tetragonal lanthanum oxide fluoride (P4/nmm) (start: r²SCAN) was studied in G0W0 from r²SCAN, where its G0W0-corrected r2SCAN minimum direct band gap equals 7.86 eV and its smallest vertical gap minus band gap by single-shot GW on r2SCAN orbitals equals 0.36 eV. rhombohedral LiSiBO<sub>4</sub> (R3) (start: r²SCAN) was studied in G0W0 from r²SCAN, where its G0W0-corrected r2SCAN minimum direct band gap equals 9.93 eV and its smallest vertical gap minus band gap by single-shot GW on r2SCAN orbitals equals 0.14 eV. Within G0W0 from r²SCAN, monoclinic NaAsSe<sub>2</sub> (Cc) is found to have a G0W0-corrected r2SCAN minimum direct band gap of 2.20 eV and a smallest vertical gap minus band gap by single-shot GW on r2SCAN orbitals of 0.01 eV. When NaAsSe2 (Pc) is measured, the band gap is 1.75 eV (powder, optical absorption edge). Within G0W0 from r²SCAN, triclinic ordered HgPdSe<sub>1.5</sub>S<sub>0.5</sub> (P1) (start: r²SCAN) is found to have a G0W0-corrected r2SCAN minimum direct band gap of 1.65 eV and a smallest vertical gap minus band gap by single-shot GW on r2SCAN orbitals of 0.48 eV.